Simulation summary

compound	space group	case	functional	remark	result	lab value
Ni4GeSi3	Pm	(010) biaxial strain, ε = +1.2%	SevenNet-l3i5 (machine-learned potential)	-	energy relative to the unstrained cell 1.084 meV/atom; mean in-plane stress, positive in tension 1.127 GPa	-
ScCu2InO4	C2/m	(100) biaxial strain, ε = +3.6%	PBEsol	-	longest distance from O to its first shell of neighbours 1.818 Å; strain normal to the (100) plane -2.298 %	-
yttrium nickelate (YNiO3)	R-3c	in the LaNiO3 lattice	PBEsol	-	net moment 0.1 μB/atom	-
SnMgO2	P4mm	-	PBE+D3(BJ)	doubtful: the cell is unstable against strain in DFT	elastic constant C11 98.74 GPa; elastic constant C12 76.46 GPa; elastic constant C13 8.22 GPa; elastic constant C33 20.90 GPa; elastic constant C44 -6.24 GPa	-
WNb6	Fmmm	+2.4% uniaxial strain along [100], other dimensions held	PBEsol	-	density of states within about 0.2 eV of the Fermi level 1.214 states/eV per atom; energy relative to the unstrained cell 7.854 meV/atom; uniaxial stress, positive in tension 6.827 GPa	-
KPrH2	P-3m1	-	PBE	-	net moment 0.7 μB/atom	-
WMoTe4	-	2D sheet, under an in-plane biaxial strain of +0.8%	PBEsol	-	electron affinity 3.8 eV	-
Pt2GeSi	Pmm2	in the Ni2GeSi lattice	PBE	-	mean distance to the nearest neighbour 2.383 Å; mean distance from the Pt site to its 8 nearest neighbours 2.448 Å	-
GeSi5N8	I-4	-	GLLB-SC	-	calculated smallest direct gap 5.676 eV	-
Ca2LaCP	P4mm	+0.75% biaxial strain in the (001) plane	WC	-	calculated band gap 0.0 eV	-
double perovskite Cs2CuBiCl6	-	8 GPa	HSE06	-	calculated band gap 1.9 eV	-
In4Al2B2Sb3As5	Pm	-	PET-OMAD-S+D3(BJ) (machine-learned potential)	-	bulk modulus 66 GPa	-
Sr2CaSn3O9	P4/mmm	4.5 GPa	r²SCAN	-	volume 13 Å³/atom	-
Fe5Pd2PtNi2	P4mm	-	PBEsol	-	volume 12 Å³/atom	-
Li2CuO2	Immm	-	PBEsol	-	density of states within about 0.2 eV of the Fermi level 0.092 states/eV per atom; spin polarisation near the Fermi level -3.63 %; largest spin moment on one atom 0.558 μB	ordered moment = 0.963 μB (orthorhombic Immm, single crystal, for Cu, 2 K, single-crystal neutron diffraction)
MnFeNi6	P4/mmm	(001) biaxial strain, ε = -0.5%	PBEsol	-	density of states within about 0.2 eV of the Fermi level 0.783 states/eV per atom; spin polarisation near the Fermi level -30.30 %; largest spin moment on one atom 3.218 μB; energy relative to the unstrained cell 0.532 meV/atom; mean in-plane stress, positive in tension -1.446 GPa	-
NaLaZr2O6	Cmmm	-	MACE-MPA-0 (machine-learned potential)	without LO-TO splitting	top optical phonon 737 cm-1	-
Bi2InSb3Se9	-	2D sheet	revPBE	doubtful: it includes the strain energy of another functional's geometry	energy of formation -0.3 eV/atom	-
TaNbW2S4Se4	P-6m2	-	PBE+D3(BJ)	-	lattice constant a 3.290 Å; lattice constant c 24.65 Å; density 7.802 g/cm³; mean distance to the nearest neighbour 2.500 Å; shortest distance from Se to its first shell of neighbours 2.535 Å; longest distance from Se to its first shell of neighbours 2.537 Å	-
wurtzite SiGe	-	-4.5% strain along the [11-20] axis, no transverse cell relaxation	vdW-DF-C09	without LO-TO splitting	top optical phonon 427 cm-1	Si0.5Ge0.5 (diamond-type random alloy, Fd-3m): highest zone-centre phonon = 490 cm⁻¹ (film, 300 K, Raman scattering)
Zr2VWSe8	-	2D sheet	PBEsol	not the ground state; doubtful	largest spin moment on one atom 1.167 μB	-
GeSi9	I-4	-	MACE-MPA-0 (machine-learned potential)	-	elastic constant C44 64.44 GPa; Poisson's ratio (Hill average) 0.261; Vickers hardness (empirical estimate) 7.244 GPa; longitudinal speed of sound in a polycrystal 7.539 km/s; transverse speed of sound in a polycrystal 4.287 km/s; elastic Debye temperature 516.7 K	-
MoTeBr	F-43m	-	GLLB-SC	-	hole mass (harmonic mean over directions) 3.431 m_e	-
Sc3AlN4	P-43m	-0.75% strain applied along the [110] axis	SevenNet-0+D3(BJ) (machine-learned potential)	-	lowest optical phonon at the zone centre (negative if imaginary) 209.9 cm⁻¹	-
YAl4N5	R-3m	-	SevenNet-0 (machine-learned potential)	-	lowest optical phonon at the zone centre (negative if imaginary) 110.4 cm⁻¹	-
W2Mo2S7Se	Cm	-	PBE+D3(BJ)	-	hole mass (harmonic mean over directions) 0.704 m_e	-
Co4GeSi3	R3	5 GPa	B3LYP	doubtful: the step to a band edge, which was taken from another method's bands, may not hold here	calculated smallest direct gap 0.591 eV	-
Pt3Ag	Cmmm	-0.5% strain applied along the [001] axis	PBEsol	-	density of states within about 0.2 eV of the Fermi level 0.876 states/eV per atom; energy relative to the unstrained cell 0.350 meV/atom; uniaxial stress, positive in tension -1.495 GPa	-
gamma-silicon nitride	-	-	PBE0	-	calculated smallest direct gap 5.535 eV	band gap = 4.8 eV (c (cubic))
Sc2InN3	P-3m1	on the lattice of Sc2GaN3	PBEsol	doubtful	birefringence (extraordinary less ordinary index) -0.094	-
LaNiSi	I41md	(001) biaxial strain, ε = -3%	r²SCAN	-	density of states within about 0.2 eV of the Fermi level 0.692 states/eV per atom; energy relative to the unstrained cell 18.17 meV/atom; mean in-plane stress, positive in tension -4.707 GPa	-
PtNi3GeSi3	Pm	-	PBEsol	-	volume 13 Å³/atom	-